Simulation summary

formula	space group	case	lab value	method	remark	result
cubic intermetallic Ti<sub>4</sub>Pt<sub>4</sub>SnPb<sub>3</sub>	P-43m	-	-	DFT-PBEsol	-	conduction-band effective mass 0.65 m_0
orthorhombic ordered Sn<sub>0.5</sub>Ge<sub>0.25</sub>Si<sub>0.25</sub>O<sub>2</sub>	Imm2	antimony substitutional on tin (SbSn) (site 1 of 2), on 1 of 8 sublattice sites	-	DFT-PBEsol	-	a 6.445 Å; lattice constant b 6.505 Å; c 6.022 Å; average distance from the impurity site to the 6 nearest atoms 2.010 Å; ΔV<sub>atom</sub>/V<sub>atom</sub> 1.059 %
RuNiAl3	I4mm	neutral Al-on-Ni antisite, 25-atom cell	-	DFT-PBEsol	-	mean density of states in a window of roughly ±0.4 eV centred on E<sub>F</sub> 0.223 states/eV per atom
hexagonal Ca<sub>3</sub>S<sub>2</sub>Se	P-6m2	-	-	DFT-r2SCAN	-	hole effective mass m<sub>h</sub>* harmonically averaged over directions 0.740 m_0
rhombohedral LaNi<sub>2</sub>Si (lanthanum nickel silicide)	R-3m	(11-20)-oriented surface, 4.0 Å slab	-	DFT-PBE	doubtful: it includes the strain energy of another functional's geometry	surface formation energy 1.43 J m⁻²
trigonal InGa<sub>3</sub>Al<sub>2</sub>N<sub>6</sub> (indium gallium aluminum nitride)	P3m1	carbon substitutional on nitrogen (CN) (site 4 of 6), dopant: C, 5.56%	-	DFT-PBE	-	a 3.238 Å; c 16.01 Å; average distance from the impurity site to the 4 nearest atoms 2.069 Å; ΔV<sub>atom</sub>/V<sub>atom</sub> 0.474 %
HgGeBr<sub>6</sub>	-	two-dimensional (2D) nanosheet	-	DFT-r2SCAN	doubtful: it includes the strain energy of another functional's geometry	formation energy -0.62 eV per atom
trigonal intermetallic Ni<sub>2</sub>GaAl<sub>2</sub>	P3m1	-	-	DFT (LDA)	-	formation energy -0.60 eV per atom
orthorhombic LaSO	Cmce	-	-	DFT-r2SCAN	-	formation energy -2.92 eV per atom
L12 Cu<sub>3</sub>Au(111) slab	Pm-3m	4.4 Å slab	-	DFT-PBE	-	average nearest-neighbor distance 2.617 Å; separation of the film's two opposite outermost atomic planes 2.437 Å; shortest interatomic distance d<sub>min</sub> 2.592 Å
monoclinic Nb<sub>6</sub>C<sub>5</sub>	C2/m	-	volume 12.00 Å³/atom (diffraction)	MACE-MPA-0 (machine-learned potential)	-	mean atomic volume 12.3 Å3/atom
trigonal intermetallic PtNi<sub>2</sub>CuAl<sub>6</sub>	P3m1	-	-	DFT-PBEsol	-	mean density of states in a window of roughly ±0.4 eV centred on E<sub>F</sub> 0.226 states/eV per atom
rhombohedral KO<sub>3</sub>Br(11-20) slab	R3m	8.9 Å slab	-	DFT-r2SCAN	-	surface formation energy 0.20 J m⁻²
monoclinic ordered Mg<sub>0.5</sub>Zn<sub>0.5</sub>Cl<sub>2</sub>	C2/m	two-dimensional (2D) nanosheet, number of layers: 1	-	HSE06@PBE	-	computed VBM–CBM gap 6.06 eV
1T-HfSe2	P-3m1	Sb substituting for Se, 1 in 18	-	PBE+D3(BJ)	-	a 3.718 Å; c 6.085 Å; average distance from the impurity site to the 3 nearest atoms 2.876 Å; ΔV<sub>atom</sub>/V<sub>atom</sub> -0.454 %
rhombohedral ordered In<sub>0.2</sub>Ga<sub>0.8</sub>As<sub>0.8</sub>Sb<sub>0.2</sub>	R3m	-	-	PET-OMat-S+D3(BJ) (machine-learned potential)	-	C<sub>44</sub> 27.91 GPa; Poisson's ratio (Voigt–Reuss–Hill average) 0.273; empirically predicted hardness H<sub>V</sub> 4.743 GPa; isotropic aggregate V<sub>P</sub> 4.333 km s⁻¹; polycrystalline transverse sound velocity 2.420 km s⁻¹; θ<sub>D</sub> from elastic constants 273.5 K